{"compound": "hexagonal LaH₂F", "space_group": "P6/mmm, no. 191", "system": "-1% uniaxial strain along [11-20]", "method": "r2SCAN meta-GGA", "remark": "without LO-TO splitting", "highest optical phonon frequency at Γ [cm-1]": 1154}
{"compound": "tetragonal potassium tantalum oxide K₃TaO₈", "space_group": "I4̄2m, no. 121", "system": "-0.75% biaxial strain in the (001) plane", "method": "DFT (PBEsol)", "remark": "without LO-TO splitting", "highest optical phonon frequency at Γ [cm-1]": 901, "expt.": "unstrained K3TaO8 (I-42m): highest zone-centre phonon = 833 cm⁻¹ (powder, room-temperature Raman)"}
{"compound": "WC-type molybdenum mononitride", "space_group": "P6̄m2, no. 187", "system": "-1% uniaxial strain along [1-100]", "method": "PET-MAD-S 1.6 (machine-learned potential)", "remark": "without LO-TO splitting", "highest optical phonon frequency at Γ [cm-1]": 399}
{"compound": "PdPt3Si4", "space_group": "Pm", "method": "PET-OMat-S (machine-learned potential)", "remark": "without LO-TO splitting", "highest optical phonon frequency at Γ [cm-1]": 401}